First-principles data

BaPbHgO2Cl2 (Cm, monoclinic) by HSE06 -> volume 24.0 Å³ per atom
Sc5SnS4 (I4/m, tetragonal) by PET-OMat-S (machine-learned potential) -> lowest optical phonon at the zone centre (negative if imaginary) 87.66 cm⁻¹
gamma-indium(II) selenide, under biaxial strain of +1.2% in the (10-10) plane by TASK -> theoretical smallest direct gap 1.623 eV [observed: unstrained InSe (rhombohedral, R3m): smallest direct gap 1.35 eV]
BaCuSeF (P4/nmm) by HSE06 (remark: doubtful: two programs disagree under PBEsol) -> density 6.085 g/cm³, lattice constant c 9.139 Å [observed: a = 4.239, c = 9.122 Å]
MnZrO3 (R3c), +1.5% biaxial strain in the (0001) plane, other dimensions held by r2SCAN -> net moment 0.00 μB per atom
Co2SSe (I-42d) by PBEsol -> density 5.977 g/cm³, mean distance to the nearest neighbour 2.136 Å, lattice constant a 4.953 Å, lattice constant c 10.37 Å, mean distance from the Co site to its 4 nearest neighbours 2.183 Å
C20H28F2O4 (P21/c, monoclinic) by r2SCAN+D3(BJ) -> energy of formation -0.34 eV per atom
Hf4NiPd7Zn4 (P-43m, cubic) by HSE06 -> volume 15.9 Å³ per atom
Ca2HfGeO6 (I4/m, tetragonal) by PBEsol -> onset of strong absorption (10 per μm) 5.257 eV, reflectance at 589 nm 12.91 %, refractive index at 589 nm 2.122, extinction coefficient at 589 nm 0.000
Ag4Al3GaTe8 (Cm), -4.5% uniaxial strain along [001] by r2SCAN -> longest distance from Ag to its first shell of neighbours 2.829 Å, mean transverse strain 1.496 %
HfCuSn (P63/mmc) by LDA -> volume 17.3 Å³ per atom
CuAgAl2Te4 (Aem2, orthorhombic) by vdW-DF3-opt1 (remark: doubtful: the gap is so narrow that the bands may be inverted) -> hole mass (harmonic mean over directions) 0.482 m_e
hcp scandium (P63/mmc, hexagonal) by MACE-MPA-0 (machine-learned potential) -> bulk modulus 39 GPa [observed: bulk modulus 54.6 GPa (298 K)]
MgZn5Se6 (P3m1) by MACE-MPA-0 (machine-learned potential) (remark: without LO-TO splitting) -> top optical phonon 302 cm⁻¹
PtCu5Al4 (P3m1, trigonal), under biaxial strain of -3.6% in the (0001) plane by r2SCAN (remark: doubtful) -> density of states within about 0.2 eV of the Fermi level 0.293 states/eV per atom
antiperovskite La3InO by PBEsol -> density 7.231 g/cm³, mean distance to the nearest neighbour 2.712 Å, lattice constant a 5.010 Å, mean distance from the La site to its 2 nearest neighbours 2.505 Å [observed: a = 5.072 Å (X-ray powder diffraction)]
AISe (R-3m, rhombohedral) by HSE06 (remark: doubtful) -> theoretical smallest direct gap 0.368 eV [observed: AgInSe2 (chalcopyrite, I-42d): band gap 1.23 eV]
sodium aurate (Cmcm, orthorhombic), +3% uniaxial deformation along [010] by PET-OMat-S (machine-learned potential) -> volume 16.1 Å³ per atom
MnPd4Au (P-1, triclinic) by SevenNet-l3i5 (machine-learned potential) -> volume 15.7 Å³ per atom
ordered Cs0.5Rb0.5H (P4/mmm, tetragonal), (110)-plane biaxial strain: +2.4%, cell clamped out of plane by PBEsol -> energy relative to the unstrained cell 2.685 meV/atom, mean in-plane stress, positive in tension 0.780 GPa
β-manganese(II) pyrovanadate (C2/m, monoclinic), under biaxial strain of -0.8% in the (001) plane by PBEsol (remark: doubtful: it relaxed to a cell whose proportions differ from the given one's by over 8%; without LO-TO splitting) -> top optical phonon 757 cm⁻¹
CsRbPdC2 (P3m1, trigonal) by HSE06 -> mean electron mass 0.57 electron masses
Sr2ReCdO6 (Fm-3m, cubic) by r2SCAN+D3(BJ) -> net moment 0.10 μB per atom
MnRh2WO8 (Cmmm, orthorhombic) by HSE06 -> net moment 0.25 μB per atom
Sc2OsAg (P4/mmm) by SevenNet-0 (machine-learned potential) -> bulk modulus 104 GPa
Sr2CrTaO6 (P4/mbm, tetragonal) by r2SCANh (remark: not the ground state; doubtful: it includes the strain energy of another functional's geometry) -> energy relative to the I4/m order 35.24 meV/atom
LaPS (Pnma, orthorhombic) by r2SCAN -> mean electron mass 0.35 electron masses
Cs6OSe2 (P-3m1, trigonal), at a pressure of 0.5 GPa by rev-vdW-DF2 -> theoretical smallest direct gap 2.036 eV
Fe3N8 (R-3m), spins parallel by WC -> net moment 0.31 μB per atom
La2AlInO6 (R-3) by SevenNet-0 (machine-learned potential) -> bulk modulus 148 GPa
Pd2Ni (I4/mmm, tetragonal), AFM, alternating (101) planes by HSE03 (remark: doubtful: it includes the strain energy of another functional's geometry) -> energy relative to the ferromagnetic start 43.45 meV per Ni atom
VRhCoNi (Pmmm, orthorhombic) by MACE-MPA-0 (machine-learned potential) -> volume 12.2 Å³ per atom